Computed values

| formula | space group | case | theory | calculated minimum direct band gap [eV] | experiment |
|---|---|---|---|---|---|
| trigonal Ge₂SrTe₃ | No. 164 | - | PBEsol | 1.101 | - |
| CCl2F2 | Fdd2 | - | DD-r2SCANH | 10.34 | - |
| orthorhombic CdPbS₂ | No. 38 | - | M05-2X | 3.800 | - |
| orthorhombic B₂C₂Mg | No. 58 | - | SCAN0 | 3.524 | - |
| antiperovskite BrLi₃O | No. 221 | - | GLLB-SC | 8.248 | - |
| cubic AsB | No. 216 | +5.4% shear strain between [110] and [001] | HSE06 | 3.356 | unstrained AsB (F-43m): smallest direct gap 4.12 eV (298 K, ellipsometry) |
| 1T-HfSe₂ | - | +3.6% shear strain between [1-100] and [11-20] | HSEsol | 1.877 | unstrained HfSe2 (1T, P-3m1): smallest direct gap 2.02 eV (reflectivity) |
| HfTiSnO6 | P312 | at 4.5 GPa | HISS | 5.037 | - |